First-principles data

When B1 LiCl is calculated with HSEsol, the theoretical E_gap is 7.83 eV. In the lab, it shows a band gap of 9.4 eV (rock salt, mostly low-temperature values). We ran AM05 on 1T-PdTe2 and found that its formation energy from the elements is -0.36 eV atom⁻¹. Measurements on it find a formation enthalpy of -75.75 kJ/mol, or -0.2617 eV/atom (298.15 K, solution calorimetry). We ran rVV10 on anti-NiAs-type CrH and found that its formation energy from the elements is 0.03 eV atom⁻¹. When CrH (P63/mmc) is measured, the formation enthalpy is -6 kJ/mol, or -0.031 eV/atom (298 to 423 K). We ran revPBE+D3 on As2O5 (P212121) and found that its volume per atom is 12.5 A^3/atom. Measurements on it find a volume of 12.07 Å³/atom (diffraction). When A15 V3Ga (Pm-3n) is calculated with LAK, the speed of sound for longitudinal waves is 6.04 km s⁻¹, the transverse sound velocity is 3.51 km s⁻¹ and the Debye temp. is 472 K. Experimentally, V3Ga (Pm-3n) has a Debye temperature of 310 K (0 K, calorimetric, argon-quenched from 1250 °C). When orthorhombic BaBr2 (Pnma) (on the r2SCAN+rVV10 structure) is calculated with mBJ, the theoretical direct band gap is 5.42 eV. We ran rVV10 on C15 ZrFe2 (Fd-3m) and found that its volume per atom is 14.6 A^3/atom. When it is measured, the volume is 14.83 Å³/atom (diffraction). We ran rVV10 on Th3P4-type La3S4 and found that its cell length a is 8.813 angstrom. In experiments on it, a = 8.7 Å (diffraction). When YB6 (Pm-3m) is calculated with PBE0, the modulus of elasticity in shear (isotropic) is 76.3 GPa, the Young's modulus (isotropic average) is 201 GPa, the isotropic transverse contraction ratio is 0.316, the C11 is 485 GPa, the C12 is 30.3 GPa and the C13 is 30.3 GPa. When it is measured, the Young's modulus is 383 GPa. We ran B3LYP on WCl6 (R-3) (remark: it relaxed far from the starting structure) and found that its formation energy from the elements is -0.95 eV atom⁻¹. Experimentally, WCl6 (R-3) has a formation enthalpy of -602.5 kJ/mol (298 K). When chalcopyrite AgFeSe2 (I-42d) is calculated with B3LYP, the formation energy from the elements is -0.45 eV atom⁻¹. We ran r2SCAN0 on AlB2-type ZrB2 and found that its modulus of elasticity in shear (isotropic) is 261 GPa, its Young's modulus (isotropic average) is 583 GPa, its isotropic transverse contraction ratio is 0.119, its C11 is 622 GPa, its C12 is 50.7 GPa and its C13 is 120 GPa. Experiment gives it a shear modulus of 221 GPa, a Young's modulus of 450 GPa (ceramic), a Poisson's ratio of 0.144 (298 K), a C11 of 567.8 GPa (single crystal, 300 K), a C12 of 57 GPa (hexagonal) and a C13 of 120.5 GPa (single crystal, 300 K). When EuIrGe3 (I4mm) is calculated with PBE0, the formation energy from the elements is -0.62 eV atom⁻¹. When matlockite-type BaClF is calculated with PBE0, the Debye temp. is 241 K. When pyrophanite (MnTiO3) (R-3) is calculated with BEEF-vdW (remark: in its own antiferromagnetic order), the total magnetic moment per atom is 0.00 μB per atom. When Ga4SnSe7 (Pc) is calculated with r2SCAN0, the formation energy from the elements is -0.74 eV atom⁻¹. We ran PBE0 on α-Cr2O3 (remark: in its own antiferromagnetic order) and found that its total magnetic moment per atom is 0.00 μB per atom. We ran HSE on HgCl (I4/mmm) and found that its formation energy from the elements is -0.67 eV atom⁻¹. Experiment gives it a formation enthalpy of -264.9 kJ/mol for Hg2Cl2 (calomel, tetragonal, 298 K). When TaFe2 (P63/mmc) is calculated with r2SCANh, the total magnetic moment per atom is 1.59 μB per atom. We ran revPBE on Rh (Fm-3m) and found that its C33 is 392 GPa, its C44 is 176 GPa and its C66 is 176 GPa. Experimentally, it has a C44 of 184 GPa (fcc, 300 K). We ran BLYP on Li2GeO3 (Cmc21) and found that its modulus of elasticity in shear (isotropic) is 42.7 GPa, its Young's modulus (isotropic average) is 105 GPa, its isotropic transverse contraction ratio is 0.228, its C11 is 122 GPa, its C12 is 34.7 GPa and its C13 is 36.2 GPa. When BaY2ZnO5 (Pnma) is calculated with GGA-PBEsol (remark: of the electrons alone, at long wavelengths), the refractive index (RI) is 2.15 and the Δn is 0.0243. When B1 NaI is calculated with HSEsol, the modulus of elasticity in shear (isotropic) is 9.59 GPa, the Young's modulus (isotropic average) is 24.3 GPa, the isotropic transverse contraction ratio is 0.265, the C11 is 36.0 GPa, the C12 is 7.8 GPa and the C13 is 7.8 GPa. When it is measured, the shear modulus is 8.5 GPa (cubic, polycrystal, 293 K), the Young's modulus is 22 GPa, the Poisson's ratio is 0.27 (polycrystal, 298 K), the C11 is 30.3 GPa (295 K) and the C12 is 9.12 GPa (300 K). We ran DFT-LDA on monoclinic NiWO4 (remark: in its own antiferromagnetic order) and found that its total magnetic moment per atom is 0.00 μB per atom.